Calculated properties

Compound, Space group, Case, Functional, Atomic volume [Å3/atom], lab value
Ni₂RhZn₃, P4/mmm, -, MACE-MPA-0 (machine-learned potential), 12.7, -
GaMn₆Si₃Sn₂, Cmmm, -, MACE-MPA-0 (machine-learned potential), 13.9, -
orthorhombic PtSi, Pnma, +1% uniaxial strain along [001], mBEEF, 14.6, unstrained PtSi (Pnma): volume = 14.95 Å³/atom (diffraction)
Ag₇Ni, Fm-3m, -, SevenNet-l3i5 (machine-learned potential), 17.2, -